We ran PBEsol+DMFT on V7Ir (I4/mmm) and found that its largest persistent d-electron local moment in the paramagnet is 0.286 μ_B, its largest unscreened (instantaneous) d-shell local moment is 1.899 μ_B and its quasiparticle mass enhancement is 1.268.
When LiBSe2 (I-42d) (uniaxial strain ε = -0.5% along [001]) is calculated with GGA-PBEsol, the direction-averaged hole mass m_h (harmonic mean) is 0.363 m_0, the median energy of optical transitions is 5.761 eV, the strain energy is 0.066 meV per atom and the uniaxial tensile stress (negative in compression) is -0.152 GPa.
We ran OFR2 on half-Heusler TiPdGe and found that its ΔE relative to Pnma is 58.97 meV per atom.
When Mn3Pt (Pm-3n) is calculated with PBEsol+SOC (remark: not the ground state), the DOS within ~0.2 eV of E_F is 1.743 states/eV per atom, the maximum spin magnetic moment on a single atom is 3.146 μ_B and the largest orbital moment magnitude on any atom is 0.041 μ_B. Experimentally, Mn3Pt (Pm-3m) has an ordered moment of 3 μB (for Mn, 77 K, neutron powder diffraction).
We ran optB86b-vdW on Fe2CoMn3 (P2/m) (-1.5% (010) biaxial strain) and found that its DOS within ~0.4 eV of E_F is 1.298 states/eV per atom and its maximum spin magnetic moment on a single atom is 1.075 μ_B.
We ran HSE on AcLaTl2Te3Se (P1) and found that its theoretical energy gap is 1.81 eV.
We ran MACE-MPA-0 (machine-learned potential) on NiPd8In5 (Amm2) and found that its bulk elastic modulus is 111 GPa.
We ran GGA-PBEsol on Pb2TiO4 (I4/mmm) (at 12 GPa) and found that its atomic volume is 12.9 Å3/atom.